Computed values

- C5H5BO4 (P21/c), +2.4% biaxial strain in the (001) plane, other dimensions held: r2SCAN+D3(BJ) hole eff. mass (directional harmonic avg.) 2.607 m0
- ordered CdSnTe0.5S0.5Se (Cm): rev-vdW-DF2 density 5.984 g cm⁻³, ⟨dNN⟩ 2.776 Å, length of lattice vector a 14.92 Å, lattice constant b 4.089 Å, lattice constant c 8.204 Å, β angle of the conventional unit cell 120.1 °
- Ba2IrZnS6 (Fm-3m): PBEsol+SOC DOS within ~0.2 eV of EF 1.103 states/eV per atom
- GaPt2Mg (Fm-3m): PET-OMat-S (machine-learned potential) (remark: doubtful: the cell is unstable against strain in DFT) C11 109.5 GPa, C12 165.2 GPa, C44 66.97 GPa
- Ga4Al3N4P3 (Imm2): r²SCAN formation energy per atom -0.58 eV/atom
- BiNdSbO4Cl (I4/mmm): MACE-MPA-0 (machine-learned potential) formation energy per atom -2.15 eV/atom
- RuTeCl (P-1), P-1 order with 62% unlike pairs: PET-MAD-S 1.6 (machine-learned potential) (remark: doubtful: it includes the strain energy of another functional's geometry) formation energy per atom -0.30 eV/atom
- D022 trinickel aluminide: HISS (remark: doubtful: it relaxed to a cell whose proportions differ from the given one's by over 8%) DOS within ~0.2 eV of EF 0.370 states/eV per atom, mean magnitude of the group velocity on the Fermi surface 5.606 10⁵ m/s, modulus of rigidity (Hill average) 64.61 GPa, VRH Young's modulus 175.2 GPa, C11 294.4 GPa, C12 115.9 GPa; vs measured: Ni3Al (L1_2, Pm-3m): shear modulus = 77.8 GPa, Young's modulus = 203.1 GPa
- cadmium indate (P-42m): WC formation energy per atom -1.21 eV/atom
- Ba2FePbO6 (Fm-3m), at 6 GPa: LDA+U+SOC (remark: not the ground state) DOS within ~0.2 eV of EF 0.125 states/eV per atom, max. atomic spin moment ms 3.594 Bohr magnetons, largest single-atom μ_orb (magnitude) 0.015 Bohr magnetons
- NiTiLa2O6 (R-3): HSE max. atomic spin moment ms 1.703 Bohr magnetons; vs measured: NiTiLa2O6 (P21/c): ordered moment = 2.05 μB (for Ni, 1.5 K, neutron powder diffraction)
- TaAlPb2O6 (P4/mmm), P4/mmm order with 33% unlike pairs: HSE density 9.788 g cm⁻³, ⟨dNN⟩ 2.085 Å
- ordered Hg0.5Cd0.5S0.5Te0.5 (R3m): HSE calculated Eg 0.00 eV
- double perovskite MoZnBa2O6: MS-PBEl formation energy per atom -2.29 eV/atom
- TiLi2Ag2S4 (Aem2): PET-OMat-S (machine-learned potential) bulk elastic modulus 32 GPa
- BiVTi2Zr4 (Amm2): HSE12s average volume per atom 20.7 Å3/atom